DFT results

r2SCAN meta-GGA run on NiCu (space group P-6m2), -3% biaxial strain in the (0001) plane (remark: doubtful) finished: DOS near E_F (about ±0.2 eV) = 1.090 states/eV per atom
DFT (PBEsol) run on LiIrAu (space group Imma), -1.2% uniaxial strain along [100] finished: DOS near E_F (about ±0.2 eV) = 0.392 states/eV per atom, stress along the uniaxial loading direction (positive for tension) = -3.200 GPa
PBE+D3 run on γ-GaSe (space group R3m, no. 160), -1% (0001) biaxial strain finished: hole conductivity effective mass (directional harmonic mean) = 0.250 m_e, strain-induced change in total energy = 1.781 meV per atom, average in-plane normal stress (+ tensile, − compressive) = -1.100 GPa; vs observed: GaSe (phase not stated): hole mass = 0.5 m_e (density-of-states, approximate value, p-type, Hall constant)
MEAM (force field) run on hcp Ti, ε = +4.5% along [11-20], all other strain components zero finished: strain-induced change in total energy = 16.98 meV per atom, stress along the uniaxial loading direction (positive for tension) = 6.564 GPa
DFT (PBEsol) run on magnesium zinc cadmium selenide Mg3Zn2CdSe6 (space group P31m, no. 157) finished: formation enthalpy = -0.9 eV per atom
HSE06@PBE run on SnS2, sheet finished: calculated bandgap = 2.4 eV
PET-OMat-S+D3(BJ) (machine-learned potential) run on PbZnNCl (space group P3m1, no. 156) finished: lowest optical phonon frequency at Γ (imaginary shown as negative) = 45.70 1/cm
DFT (PBE) run on tungsten telluride WTe2, 2D slab finished: IP = 4.7 eV
DFT (PBE) run on rubidium strontium barium bromide Rb2SrBaBr6 (space group P2_1/c, no. 14) finished: calculated density = 3.428 g/cm³, nearest-neighbor distance averaged over all atoms = 3.193 Å, unit cell dimension a = 11.92 Å, b-axis lattice constant = 8.209 Å, cell length c = 8.669 Å, ∠(a, c) of the conventional cell = 90.50 deg
DFT (PBE) run on strontium aluminum zirconium oxide SrAl2ZrO6 (space group R32, no. 155) finished: calculated lowest direct bandgap = 3.553 eV
SevenNet-l3i5 (machine-learned potential) run on Zr-Pt-Cu compound Zr2PtCu (space group P4/mmm, no. 123) finished: lowest optical phonon frequency at Γ (imaginary shown as negative) = 46.90 1/cm
MACE-MPA-0 (machine-learned potential) run on Hf4WC5 (space group R-3m) finished: bulk elastic modulus = 312 GPa
MACE-MPA-0 (machine-learned potential) run on Ni4Sn3Si (space group Pm), +3% biaxial strain in the (010) plane finished: strain-induced change in total energy = 3.113 meV per atom, average in-plane normal stress (+ tensile, − compressive) = 0.896 GPa
DFT (PBEsol) run on omeiite (OsAs2) (space group Pnnm), +1% biaxial strain in the (010) plane finished: volume = 17 Å³ per atom; vs observed: unstrained OsAs2 (Pnnm): volume = 16.66 Å³/atom (298 K, diffraction)
DFT (PBEsol) run on bismuth gallium nitride BiGaN2 (space group P3m1, no. 156) finished: volume = 16 Å³ per atom
DFT (PBE) run on Ni3Cu (space group I4/mmm), +3% uniaxial strain along [110] finished: unit cell dimension a = 3.605 Å, cell length c = 6.923 Å, calculated density = 8.850 g/cm³, nearest-neighbor distance averaged over all atoms = 2.499 Å, minimum first-shell distance around Ni = 2.499 Å, largest Ni–ligand distance in the first coordination shell = 2.584 Å